{"formula": "Al1 Cl1 Hg1 S1", "sg": "P3m1, No. 156", "case": "(11-20) surface, t_film = 3.6 Å", "xc": "GW (G0W0@r²SCAN)", "computed direct band gap [eV]": 6.156}
{"formula": "Pb5 Se7 Sn2", "sg": "C2/m, No. 12", "case": "(001) surface, t_film = 9.5 Å", "xc": "PBEsol", "computed direct band gap [eV]": 0.454}
{"formula": "Mg2Cd3Te5", "sg": "I-4m2", "case": "(100) surface, 6.9 Å film", "xc": "HSE06", "computed direct band gap [eV]": 2.496, "experiment": "Cd0.6Mg0.4Te (alloy, F-43m): band gap = 2.35 eV (film, 5 K)"}
{"formula": "Ag1 Au1 Cl6 Cs2", "sg": "I4/mmm, No. 139", "case": "(100) surface, t_film = 10.8 Å", "xc": "HSE06", "computed direct band gap [eV]": 2.231}
{"formula": "perovskite SrHfS3", "sg": "Pnma", "case": "(100) surface, 14.1 Å film", "xc": "rVV10", "computed direct band gap [eV]": 1.772}
{"formula": "B1 Ga3 N3 P1", "sg": "P3m1, No. 156", "xc": "HSE06", "computed direct band gap [eV]": 1.343}
{"formula": "Na2 Pt1 S2", "sg": "Cmc2_1, No. 36", "case": "(100) surface, t_film = 3.6 Å", "xc": "HSE06", "computed direct band gap [eV]": 2.039}
{"formula": "Ag2 S5 Sr2 Zr1", "sg": "C2/m, No. 12", "case": "(010) surface, t_film = 7.7 Å", "xc": "TASK", "computed direct band gap [eV]": 2.715}
{"formula": "Ga5PAs4", "sg": "I-4m2", "xc": "HSE06", "computed direct band gap [eV]": 1.530, "experiment": "GaP0.2As0.8 (alloy, F-43m): band gap = 1.67 eV (polycrystal, 1e+17 carriers per cm³, 300 K, direct, electroreflectance)"}
{"formula": "Mo1 Se2 Te2 W1", "sg": "Cm, No. 8", "case": "atomically thin sheet, 3L", "xc": "rVV10", "computed direct band gap [eV]": 0.901}
{"formula": "CsNaPH", "sg": "P3m1", "case": "(11-20) surface, 5.1 Å film", "xc": "HSE06", "computed direct band gap [eV]": 0.996}
{"formula": "Ca1 Hg1 I2", "sg": "R-3m, No. 166", "case": "(11-20) surface, t_film = 11.0 Å", "xc": "HSE06", "computed direct band gap [eV]": 3.914}
{"formula": "Cd1 Te2 Zn1", "sg": "Pmc2_1, No. 26", "case": "(110) surface, t_film = 7.7 Å", "xc": "HSE06", "computed direct band gap [eV]": 2.364}
{"formula": "Ga1 In3 Se4", "sg": "Pm, No. 6", "xc": "rev-vdW-DF2", "computed direct band gap [eV]": 0.167}
{"formula": "H1 O1 Se1 Y1", "sg": "P2_1/m, No. 11", "case": "(010) surface, t_film = 9.9 Å", "xc": "HISS", "computed direct band gap [eV]": 3.978}
{"formula": "scandium(III) telluride", "sg": "C2/m, No. 12", "xc": "HSE06", "computed direct band gap [eV]": 1.572}